DFT results

GaLiAu(110) surface (space group F-43m), t_film = 6.4 Å by GGA-PBEsol → mean distance to the nearest neighbour 2.517 Å, distance between the film's outermost nuclei 4.452 Å, shortest distance between two atoms 2.459 Å
HfPtGe2 (space group Pmn21), (010) surface, 11.5 Å film by r²SCAN → theoretical band gap 0.00 eV
rock-salt HfC (space group Fm-3m) by DFT-LDA → lattice constant a 4.578 Å, density 13.19 g/cm³, mean distance to the nearest neighbour 2.289 Å, mean distance from C to its 6 nearest neighbours 2.289 Å [experimental value: a = 4.644 Å, density 12.6 g/cm³ (NaCl type)]
RuTiO3 (space group R3c) by GGA-PBE → mean electron effective mass 1.35 electron masses
Zn5SSe3Te (space group Imm2), (010) surface, 4.0 Å film by GGA-PBE (remark: doubtful: it includes the strain energy of another functional's geometry) → surface energy 0.31 J/m²
SnGeSi (space group P-3m1), P substituting for Si, 1 in 8 by GGA-PBE (remark: doubtful: it includes the strain energy of another functional's geometry) → substitution energy 0.33 eV
Pb3MgI8 (space group P2/m), 2D sheet, layer number N = 1 by PET-MAD-S 1.6+D3(BJ) (machine-learned potential) → cleavage energy 0.18 J/m²
YScAlInN4 (space group Pmm2) by PET-OMat-S (machine-learned potential) → volume 12.0 Å³ per atom
Al2B2PN3 (space group P-6m2) by r²SCAN → density of states within about 0.4 eV of the Fermi level 0.055 states/eV per atom
MgSr3Se4 (space group Pm-3m) by GGA-PBEsol (remark: doubtful) → mean electronic relative permittivity 6.438, long-wavelength refractive index (mean over directions) 2.537
AlGa2As3(11-20) surface (space group P3m1), t_film = 6.1 Å by GGA-PBE → ionization potential 5.14 eV
MnSiSb2 (space group P3m1) by PET-OMat-S (machine-learned potential) → formation energy 0.35 eV per atom
Tl3AsS3 (space group R3m) by GGA-PBEsol → volume 25.5 Å³ per atom [experimental value: volume 26.41 Å³/atom (diffraction)]
B2 NiAl (space group Pm-3m) by AM05 → density of states within about 0.4 eV of the Fermi level 0.444 states/eV per atom
ScTaGe4 (space group F222), (110) surface, 6.6 Å film by GGA-PBEsol → work function 4.51 eV
Ac2O2BrCl (space group P4mm) by GGA-PBEsol → highest zone-centre vibration of the computed cell 487.3 cm⁻¹, energy of mixing from AcOCl and AcOBr in the P4/nmm structure 5.49 meV/atom
BPS4(100) surface (space group I-4), t_film = 10.6 Å by r²SCAN → mean distance to the nearest neighbour 1.938 Å, distance between the film's outermost nuclei 11.58 Å, shortest distance between two atoms 1.863 Å
As2Se3 (space group P2_1/c) by PBE+D3(BJ) → formation energy -0.09 eV per atom [experimental value: formation enthalpy -102.5 kJ/mol (monoclinic, 298.15 K)]
ZnGeAs2, (110)-oriented film, about 8 Å thick, with phosphorus in place of the outermost arsenic by HSE → ionization potential 5.43 eV
AlB5N6 (space group R3), oxygen dopant on a nitrogen site (site 1 of 4), 1 out of 24 by GGA-PBEsol → net spin moment of the cell 0.999 μB, largest spin moment on one atom 0.316 μB
MnCoFe2 (space group P4/mmm) by AM05 → density of states within about 0.2 eV of the Fermi level 1.149 states/eV per atom, spin polarisation near the Fermi level 13.25 %, largest spin moment on one atom 2.273 μB
In6Au4Rb (space group P-6m2), neutral vacant indium site (11-fold site), 33-atom simulation cell, with respect to the elemental phases by GGA-PBEsol → formation energy 1.17 eV
alpha-cristobalite SiO2(001) surface (space group P4_12_12), t_film = 10.6 Å by SevenNet-l3i5 (machine-learned potential) → surface energy 1.90 J/m² [experimental value: SiO2 (phase not stated): mean surface energy 0.307 J/m² (silica)]
NbTiO4 (space group Pmma) by GGA-PBEsol → density of states within about 0.4 eV of the Fermi level 0.596 states/eV per atom